Formula; Space group; System; Functional; Remark; Heat of formation [eV atom⁻¹]; experiment
Ti5Mo4Ir; P4/mmm; -; r2SCAN-L; -; -0.25; -
MgAg2TeSe4; Imma; Imma order with 62% unlike pairs; DFT-r2SCAN; -; -0.38; -
PdCu2Si; Amm2; -; DFT-r2SCAN; -; -0.19; -
InSbS3Se; P1; -; PBEsol+D3; doubtful: it includes the strain energy of another functional's geometry; -0.24; -
CuIn2BiSe2; I-4m2; -; DFT-HSE06; -; -0.35; -
Sn2Hg6Se6TeS; Imm2; -; BLYP; doubtful: it includes the strain energy of another functional's geometry; -0.12; -
wurtzite-stannite copper zinc silicon selenide; -; -; BEEF-vdW; doubtful: it includes the strain energy of another functional's geometry; -0.38; -
Mo3As; Pm-3n; -; DFT-r2SCAN; -; -0.02; -
V4Co5Sb5; I-4; -; DFT-PBEsol; -; -0.30; -
SrLiZnAs2; I-4m2; -; PET-MAD-S 1.6 (machine-learned potential); -; -0.86; -
Ge2ZnO2Cl2; C2/m; -; DFT-r2SCAN; doubtful: it includes the strain energy of another functional's geometry; -1.23; -
CoPtNi4; Pm; -; DFT-HSE06; doubtful: it includes the strain energy of another functional's geometry; -0.20; -
γ''-NbNi3; I4/mmm; -; SOGGA11; -; -0.28; NbNi3 (Pmmn): formation enthalpy = -127.2 kJ/mol (powder, calorimetry)
YPd5Al4; P4/mmm; -; DFT-r2SCAN; -; -0.88; -
Nb6MoCo; Pmmm; -; MACE-MPA-0 (machine-learned potential); -; -0.05; -
ZnSnS3; R-3; -; r2SCAN+D3(BJ); -; -0.65; -